Computed values

C₅Hf₂NbTi₂ (Imm2, no. 44) by DFT (r2SCAN) → lattice constant a 3.174 Å, lattice constant b 4.496 Å, lattice constant c 15.86 Å, density 8.890 g/cm³, mean distance to the nearest neighbour 2.215 Å, shortest distance from C to its first shell of neighbours 2.175 Å
Zn5Sn (R32), at 15 GPa by DFT (PBE) → lattice constant a 4.520 Å, lattice constant c 15.56 Å, density 8.060 g/cm³, mean distance to the nearest neighbour 2.574 Å, shortest distance from Sn to its first shell of neighbours 2.656 Å, longest distance from Sn to its first shell of neighbours 2.656 Å
CSi₃Y₅ (P6₃/mcm, no. 193), +2.4% uniaxial strain along [1-100] by DFT (PBE) → lattice constant a 8.601 Å, lattice constant c 6.381 Å, density 4.464 g/cm³, mean distance to the nearest neighbour 2.768 Å, shortest distance from Si to its first shell of neighbours 2.983 Å, longest distance from Si to its first shell of neighbours 3.187 Å
ordered MoSe₁.₅Te₀.₅ (Imm2, no. 44), +1.5% biaxial strain in the (010) plane by r²SCAN+D3(BJ) → lattice constant a 3.410 Å, lattice constant b 26.53 Å, lattice constant c 5.898 Å, density 6.927 g/cm³, mean distance to the nearest neighbour 2.569 Å, shortest distance from Se to its first shell of neighbours 2.526 Å
NiAgIn (P3m1), -2% uniaxial strain along [1-100] by DFT (PBEsol) → lattice constant a 4.381 Å, lattice constant c 5.539 Å, density 9.980 g/cm³, mean distance to the nearest neighbour 2.669 Å, shortest distance from Ni to its first shell of neighbours 2.647 Å, longest distance from Ni to its first shell of neighbours 3.280 Å
Bi₂Co₂Ga₂O₉ (Pbam, no. 55) by PBE+U → lattice constant a 7.838 Å, lattice constant b 8.237 Å, lattice constant c 5.885 Å
AgFeSi₂ (Pmn2₁, no. 31), at 6 GPa by DFT (PBEsol) → lattice constant a 3.104 Å, lattice constant b 5.559 Å, lattice constant c 6.152 Å, density 6.880 g/cm³, mean distance to the nearest neighbour 2.325 Å
ordered NaTa₀.₅Nb₀.₅O₃ (R3, no. 146), +2% biaxial strain in the (0001) plane by DFT (PBEsol) → lattice constant a 5.602 Å, lattice constant c 13.48 Å, density 5.652 g/cm³, mean distance to the nearest neighbour 2.046 Å, shortest distance from Ta to its first shell of neighbours 1.932 Å, strain normal to the (0001) plane -1.242 %
GdHgPt (Pnma, no. 62) by PBE+U → lattice constant a 7.399 Å, lattice constant b 4.106 Å, lattice constant c 8.935 Å
Co₂Fe₅ (Fmmm, no. 69), +2.4% biaxial strain in the (001) plane by DFT (PBEsol) → lattice constant a 2.856 Å, lattice constant b 4.056 Å, lattice constant c 27.24 Å, density 8.360 g/cm³, mean distance to the nearest neighbour 2.406 Å, shortest distance from Fe to its first shell of neighbours 2.401 Å
Bi₂Se (I4₁/amd, no. 141) by DFT (PBEsol) → lattice constant a 8.172 Å, lattice constant c 5.623 Å, density 8.789 g/cm³, mean distance to the nearest neighbour 2.936 Å, shortest distance from Bi to its first shell of neighbours 2.936 Å, longest distance from Bi to its first shell of neighbours 3.213 Å
columbite titania, -0.5% uniaxial strain along [001] by DFT-LDA → lattice constant a 4.515 Å, lattice constant b 5.451 Å, lattice constant c 4.830 Å, density 4.463 g/cm³, mean distance to the nearest neighbour 1.862 Å, shortest distance from O to its first shell of neighbours 1.862 Å [experiment: TiO2 (Pbcn): a = 4.531, b = 5.501, c = 4.906 Å (powder, on the paper's own axes); unstrained TiO2 (columbite TiO2-II, Pbcn): density 4.33 g/cm³]
GeSSe (P3m1, no. 156) by PBE+D3(BJ) → lattice constant a 3.502 Å, lattice constant c 11.74 Å, density 4.891 g/cm³, mean distance to the nearest neighbour 2.495 Å, shortest distance from S to its first shell of neighbours 2.445 Å, longest distance from S to its first shell of neighbours 2.447 Å [experiment: GeSSe (β): density 3.6 g/cm³ (phase obtained by shock compression)]
LiMnPO4 (Pnma) by DFT (PBE) → lattice constant a 10.54 Å, lattice constant b 6.152 Å, lattice constant c 4.776 Å, density 3.366 g/cm³, mean distance to the nearest neighbour 1.720 Å, shortest distance from Mn to another atom 2.142 Å [experiment: a = 10.419, b = 6.088, c = 4.73 Å (150 K, four-circle X-ray diffraction, on the paper's own axes), density 3.44 g/cm³ (lithiophilite, olivine type, calculated from X-ray cell)]
SnReS4 (P3m1), at 1.5 GPa by rev-vdW-DF2 → lattice constant a 3.507 Å, lattice constant c 11.15 Å, density 6.059 g/cm³, mean distance to the nearest neighbour 2.484 Å, shortest distance from Re to its first shell of neighbours 2.423 Å, longest distance from Re to its first shell of neighbours 2.427 Å
O₄RuV (Cmmm, no. 65), +1% biaxial strain in the (001) plane by DFT (PBEsol) → lattice constant a 6.585 Å, lattice constant b 6.687 Å, lattice constant c 2.723 Å, density 5.982 g/cm³, mean distance to the nearest neighbour 1.911 Å, shortest distance from V to its first shell of neighbours 1.896 Å
Nb3WO8 (Immm), -0.5% uniaxial strain along [010] by DFT (PBEsol) → lattice constant a 5.674 Å, lattice constant b 6.932 Å, lattice constant c 6.987 Å, density 7.136 g/cm³, mean distance to the nearest neighbour 1.995 Å, shortest distance from Nb to its first shell of neighbours 1.988 Å
CdHgCl4 (C2/m) by PBE+D3(BJ) → lattice constant a 11.85 Å, lattice constant b 3.895 Å, lattice constant c 6.761 Å, density 4.930 g/cm³, mean distance to the nearest neighbour 2.666 Å, β of the conventional cell 100.9 °
K2OsBr6 (Fm-3m) by DFT (PBEsol) → lattice constant a 10.21 Å, density 4.671 g/cm³, mean distance to the nearest neighbour 2.727 Å, shortest distance from Br to its first shell of neighbours 2.475 Å, longest distance from Br to its first shell of neighbours 2.475 Å [experiment: a = 10.3 Å (K2PtCl6 type)]
Sr2BiNbO6 (P4/mmm) by DFT (PBEsol) → lattice constant a 4.229 Å, lattice constant c 8.413 Å, density 6.325 g/cm³, mean distance to the nearest neighbour 2.222 Å
AsIn₃Sb₂ (P3m1, no. 156) by DFT (PBE) → lattice constant a 4.591 Å, lattice constant c 11.24 Å, density 5.366 g/cm³, mean distance to the nearest neighbour 2.773 Å, shortest distance from As to its first shell of neighbours 2.680 Å, longest distance from As to its first shell of neighbours 2.765 Å
Ba₂O₉SrTi₃ (Cmmm, no. 65), at 5 GPa by DFT (r2SCAN) → lattice constant a 5.570 Å, lattice constant b 16.69 Å, lattice constant c 3.935 Å, density 5.899 g/cm³, mean distance to the nearest neighbour 2.124 Å, shortest distance from Sr to its first shell of neighbours 2.728 Å
Mo₄Si₁₀V (I4/mmm, no. 139), +1.6% uniaxial strain along [001] by DFT (PBEsol) → lattice constant a 3.166 Å, lattice constant c 39.72 Å, density 5.968 g/cm³, mean distance to the nearest neighbour 2.581 Å, shortest distance from V to its first shell of neighbours 2.567 Å, longest distance from V to its first shell of neighbours 2.603 Å
NiTi₂ (Fd3̄m, no. 227), at 1.5 GPa by DFT (PBEsol) (remark: doubtful: the cell may not be fully relaxed) → lattice constant a 11.11 Å, density 5.989 g/cm³, mean distance to the nearest neighbour 2.497 Å, shortest distance from Ni to its first shell of neighbours 2.438 Å, longest distance from Ni to its first shell of neighbours 2.853 Å, change in volume -0.974 % [experiment: NiTi2 (Fd-3m) at ambient pressure: a = 11.319 Å (X-ray and neutron powder diffraction)]
AlB4N4P (R3m) by DFT (PBE) → lattice constant a 2.821 Å, lattice constant c 34.91 Å, density 3.256 g/cm³, mean distance to the nearest neighbour 1.631 Å, shortest distance from P to its first shell of neighbours 1.826 Å, longest distance from P to its first shell of neighbours 1.971 Å
C₃NbTa₅ (Cm, no. 8), -1% biaxial strain in the (100) plane by DFT (r2SCAN) → lattice constant a 16.30 Å, lattice constant b 3.084 Å, lattice constant c 4.897 Å, density 13.94 g/cm³, mean distance to the nearest neighbour 2.178 Å, shortest distance from C to its first shell of neighbours 2.172 Å
B₄Fe₂Mo (Immm, no. 71) by DFT (PBEsol) → lattice constant a 2.963 Å, lattice constant b 3.062 Å, lattice constant c 12.51 Å, density 7.345 g/cm³, mean distance to the nearest neighbour 1.931 Å [experiment: a = 2.987, b = 3.097, c = 12.75 Å (single crystal, 293 K, single-crystal X-ray diffraction, on the paper's own axes)]
ordered Zr₀.₅Ti₀.₅Si (Pmn2₁, no. 31), -1% biaxial strain in the (001) plane by DFT (PBE) → lattice constant a 3.690 Å, lattice constant b 6.705 Å, lattice constant c 5.210 Å, density 5.031 g/cm³, mean distance to the nearest neighbour 2.533 Å, shortest distance from Si to its first shell of neighbours 2.428 Å
MoSi₆W₂ (C222, no. 21), +1% biaxial strain in the (001) plane by DFT (PBE) → lattice constant a 4.663 Å, lattice constant b 8.085 Å, lattice constant c 6.594 Å, density 8.446 g/cm³, mean distance to the nearest neighbour 2.569 Å, shortest distance from Si to its first shell of neighbours 2.562 Å
Re₇W (Pmmm, no. 47) by DFT (PBEsol) → lattice constant a 2.754 Å, lattice constant b 5.509 Å, lattice constant c 7.791 Å, density 20.90 g/cm³, mean distance to the nearest neighbour 2.730 Å, shortest distance from W to its first shell of neighbours 2.754 Å
ordered GeS₀.₅Se₀.₅, sheet by DFT (PBEsol) → lattice constant a 3.846 Å, lattice constant b 4.048 Å, mean distance to the nearest neighbour 2.445 Å, height between the outermost atoms 2.493 Å
HfO₄Sn (Cmmm, no. 65), -2% uniaxial strain along [010] by DFT (PBEsol) → lattice constant a 6.760 Å, lattice constant b 6.688 Å, lattice constant c 3.217 Å, density 8.247 g/cm³, mean distance to the nearest neighbour 2.057 Å, shortest distance from O to its first shell of neighbours 2.045 Å